Simulation summary

Calculations on C on the P site (C_P) (site 4 of 5) in In5GaP5As (No. 156) (1 of 20 replaced) with r²SCAN+rVV10 (remark: doubtful) yield a net μ_spin per cell of 0.474 Bohr magnetons and a largest on-site spin moment of 0.049 Bohr magnetons.

With PET-OMAD-S (machine-learned potential), we obtain for ellisite (Tl3AsS3) (No. 160) a formation enthalpy of -0.28 eV/atom.

Calculations on Mn2Ta2O7 (C2/m) with MVS (remark: not the ground state) yield an electron effective mass m* of 1.84 m_0.

Calculations on the (110) surface of CoPdNi2 (P4/mmm) (5.4 Å film) with DFT-HSE06 (remark: doubtful: the run may have ended in a false, metastable or unconverged electronic or spin state) yield a magnetic moment of 1.04 μB/atom.

Calculations on the (11-20) surface of RbNdS2 (R-3m) (4.1 Å film) with MGGAC yield a largest on-site spin moment of 2.720 Bohr magnetons.

With DFT-PBEsol, we obtain for Ba5Ga2Bi5 (No. 12) a computed bandgap of 0.00 eV.

Calculations on Sc2MnMoO6 (R3) with DFT-r2SCAN yield a n(589 nm) of 2.070 and a n(193 nm) of 2.621.

With DFT-r2SCAN, we obtain for the (010) surface plane of ordered Ge0.75Si0.25 (No. 25) (film thickness: 6.5 Å, termination: H) an E_vac − E_VBM of 4.64 eV.

With DD-r²SCANH, we obtain for a neutral O interstitial in Rb2HgC4N4 (I41/amd) (44-atom cell) (remark: doubtful) a computed width of the largest electronic gap close to E_F of 7.628 eV.

Calculations on Cu on the Mg site (Cu_Mg) (5-fold site) in Mg3BN3 (No. 123) (1 of 24 replaced) with r²SCAN+rVV10 (remark: doubtful) yield a net μ_spin per cell of 0.333 Bohr magnetons and a largest on-site spin moment of 0.191 Bohr magnetons.

Calculations on the (101) surface plane of ThCr2Si2-type BaRh2As2 (No. 139) (slab thickness = 11.5 Å) with DFT-r2SCAN yield a surface energy of 0.84 J/m^2.

In experiments on MgGa (I41/a), the volume is 19.16 Å³/atom (diffraction). With DFT-r2SCAN, we obtain for MgGa (No. 2) a cell volume per atom of 19.0 Å³ per atom.